Compound; Symmetry; System; Method; Remark; Result; experiment
monoclinic Na₇CuMo₄O₁₆; P2/m; -; DFT-r2SCAN; -; "density 3.95 g/cm³; energy above competing phases 23 meV/atom; cohesive energy 4.95 eV/atom"; -
tetragonal OsIr; P4/nmm; -; DFT-r2SCAN; -; magnetic moment 0.00 μB/atom; -
rhombohedral BiSiS₃; R3̄; (0001) facet; r2SCAN+rVV10; -; ionization potential 6.09 eV; -
Dy2O3; P3m1; -; DFT-r2SCAN; -; "shear modulus 45 GPa; Young's modulus 122 GPa"; "Dy2O3 (Ia-3): Young's modulus 169.1 GPa (polycrystal, sonic resonance); Dy2O3 (Mn2O3 type, Ia-3): shear modulus 64.4 GPa (polycrystal, 298 K, resonance)"
Hf4V2O; Fd-3m; -; DFT-r2SCAN; -; volume 16.9 Å³/atom; -
monoclinic NaCu₃Hf₂O₆; C2/m; -; DFT-r2SCAN; -; "shear modulus 40 GPa; Young's modulus 107 GPa"; -
hexagonal niobium disilicide; -; -; DFT-r2SCAN; -; magnetic moment 0.00 μB/atom; -
triclinic K₅NaLiAl₃Ge₂O₁₂; P1; -; DFT-r2SCAN; -; "density 3.11 g/cm³; cohesive energy 4.85 eV/atom"; -
monoclinic Pb₃₁TeSe₃₂; C2/m; -; HSEsol; -; volume 28.5 Å³/atom; -
monoclinic Cs₂GaAlSe₄; C2/c; (101̄) facet; DFT-r2SCAN; -; surface energy 0.31 J/m2; -
NbCo3; P63/mmc; -; DFT-r2SCAN; -; "density 9.28 g/cm³; energy above competing phases 40 meV/atom; cohesive energy 5.18 eV/atom; states at Fermi level 0.63 per eV per atom"; -
double perovskite Sr₂YBiO₆; -; -; an optimally tuned hybrid (PBE-based, with a spin-orbit correction); -; calculated excess of the least direct gap over the band gap, by the optimally tuned hybrid 0.23 eV; -
rhombohedral La₁₃Nd₆O₂₈; R3̄m; -; DFT-r2SCAN; -; formation energy -3.62 eV/atom; -
tetragonal ZnAl₃₂Sn₁₅Te₁₆; P4̄; -; HSEsol; -; calculated band gap 0.33 eV; -
orthorhombic Sr₉Bi₂Te₆; Cmcm; -; DFT-HSE06; -; calculated band gap 1.44 eV; -
tetragonal Zn₂AuAlTe₄; I4̄2m; (110) facet; DFT-r2SCAN; -; surface energy 0.29 J/m2; -
monoclinic CuBeGa₂Si₃BN₈; Pc; -; DFT-HSE06; -; volume 9.2 Å³/atom; -
Sr7Mg5Cd12As16; Cm; -; DFT-r2SCAN; -; formation energy -0.82 eV/atom; -
monoclinic Cd₂Al₄Cr₃Te₁₂; C2/m; (001) facet; r2SCAN+rVV10; -; work function 4.56 eV; -
rhombohedral BHS; R3m; -; r2SCAN+rVV10; -; volume 12.8 Å³/atom; -
V2Al3C; P63/mmc; -; r2SCAN+rVV10; -; bulk modulus 141 GPa; -
trigonal MgNb₂CO₂; P3̄m1; -; DFT-r2SCAN; -; "shear modulus 116 GPa; Young's modulus 294 GPa"; -
monoclinic Nb₄Fe₅Ni₂Si; C2/m; (101) facet; DFT-r2SCAN; -; surface energy 2.60 J/m2; -
trigonal NaTbMgZr₂B₅; P3̄m1; -; r2SCAN+rVV10; 4f moments left out; magnetic moment 0.00 μB/atom; -
monoclinic Sc₄Zr₉S₂₄; C2/m; -; DFT-r2SCAN; -; volume 23.7 Å³/atom; -
monoclinic Na₄Al₃HSi₃O₁₄; Cc; -; DFT-r2SCAN; -; volume 13.7 Å³/atom; -
cubic Mg₃MoN₄; I4̄3m; (100) facet, slab: large; the study of adsorption in HSE06 (starting from r2SCAN's structures); -; adsorption energy of H by HSE06 -0.71 eV; -
orthorhombic Rb₂CdO₂; Pbcn; -; DFT-r2SCAN; -; volume 21.2 Å³/atom; -
tetragonal K₄PbSnGe₂; I4̄; -; r2SCAN+rVV10; -; formation energy -0.32 eV/atom; -
tetragonal LaPd₁₅Bi₄; P4/mmm; -; DFT-r2SCAN; -; volume 17.5 Å³/atom; -
cubic TcSi; Pm3̄m; isolated Ge solute atom; DFT-r2SCAN; -; "heat of solution of Ge on Si's site 0.19 eV; heat of solution of Ge on Si's site at saturation 0.37 eV; change of volume by one atom of Ge on Si's site 2.5 Å³"; -
hexagonal V₅N₆; P6₃/mcm; lithium in an interstitial position; DFT-r2SCAN; -; "binding energy of one added Li atom 1.97 eV; voltage for one added Li atom 1.97 V; volume that one added Li atom takes up 3.4 Å³; change of the cell's net moment with one Li atom added 1.03 μB"; -